First-principles data

NdZnAsO in R3̄m by DFT (PBEsol) => weighted surface energy γ̄ (Wulff shape) 0.56 J/m², area fraction of the dominant facet family in the Wulff shape 75 %, flatness of the crystal's equilibrium form 1.14, Wulff shape elongation 1, particle sphericity from the Wulff construction 0.84, formation energy of a 5-nanometer particle -1.696 eV per atom
ScOCl in Pmmn by DFT (r2SCAN) => ε_elec from r2SCAN 3.33
BaTaN₂ in P4/nmm by DFT (PBE) => total magnetic moment per atom 0.0 μB/atom
ZrTe₂Se in P2₁/m by optB86b-vdW => mass per unit volume 6.43 g/cm^3, E_hull (compound itself excluded from the hull) 43 meV per atom, DOS at E_F 0.26 per eV per atom
NbPS in Immm, compare: mixture by RPBE => V_0 (RPBE) 16.68 Å^3/atom, energy of formation E_f at the RPBE level -0.753 eV per atom [experimental value: volume = 16.08 Å³/atom (diffraction)]
Li₄(SO₄)S in C2 by DFT (r2SCAN) => average volume per atom 13 Å^3/atom
Na₂SnCl₆ in R3̄ by r2SCAN+rVV10 => total magnetic moment per atom 0.0 μB/atom
KBeSb in P6₃/mmc by hybrid DFT (HSE06) => theoretical band gap 1.4 eV
Ba₂Pt in Cmcm by DFT (PBE) => average volume per atom 41 Å^3/atom
HfCd₂B in P3̄m1 by a learned potential, on slabs that it relaxed and DFT didn't => Wulff-averaged surface energy from slabs optimized by a machine learning interatomic potential without DFT relaxation 1.33 J/m², percentage area of the dominant form in the equilibrium habit, from slabs optimised with a machine-learned interatomic potential and not DFT 41 %, flatness of the Wulff polyhedron based on surface slabs relaxed only with a machine-learned force field 1.61, elongation of the Wulff construction from slabs optimized with a machine learning interatomic potential but not with DFT 1, sphericity Ψ of the Wulff construction from slabs optimized with a machine-learned interatomic potential and not with DFT 0.89
Be in Al24Ga12N36 by VASP (HSE06 on PBE+U geometries) => energy of the defect level above the VB edge 0.8816 eV, log₁₀ of the hole capture coefficient C_p -4.90 cm³/s, photoluminescence energy 2.76 eV, radiative capture coefficient for electrons 0.174 10⁻¹³ cm³/s
ThNiGe in P6₃/mmc by DFT (r2SCAN) => total magnetic moment per atom 0.0 μB/atom
Na6Li14Si5O20 in P1 by DFT (r2SCAN) => theoretical E_g^dir 4.17 eV
barytocalcite BaCa(CO₃)₂ by DD-r2SCANH with spin-orbit coupling => smallest vertical gap relative to the band gap E_g, both from DD-r2SCANH 0.13 eV
Os2BeSi2 in I4/mmm by DFT (r2SCAN) => average volume per atom 12 Å^3/atom
4-fold vacancy next to two Sc atoms in HfO₂ (Δμ(O) = −2 eV) by our DFT code (r2SCAN, Freysoldt) => relaxation energy (1st e⁻) 1.06 eV, optical trap energy of the first electron 2.50 eV
Rh₃Ag-covered iridium (111) slab strained by −1% by RPBE => ε_d − E_F -1.75 eV, energy change of the most favourable swap with the second atomic layer 0.25 eV, offset of OH above the linear scaling relation 0.13 eV
rhombohedral BiAlO3 in R3c by hybrid DFT (HSE06) => theoretical band gap 4.1 eV
LuYO₂Cl₂ in P4mm by r2SCAN+rVV10 => enthalpy of formation -3.5 eV per atom
PrPtP in P6₃/mmc by DFT (r2SCAN) (remark: 4f moments left out) => total magnetic moment per atom 0.0 μB/atom
LiSr₂Cu₃Se₄ in P2₁/m by hybrid DFT (HSE06) => theoretical band gap 1.9 eV
Hg₂PtCl₇ in P1̄ by hybrid DFT (HSE06) => theoretical E_g^dir 2.37 eV
Mg₂CdF₆ in P3̄1m by DFT (r2SCAN) => theoretical band gap 5.8 eV
Ba₂AlTaO₆ in Fm3̄m by DFT (r2SCAN) => enthalpy of formation -3.3 eV per atom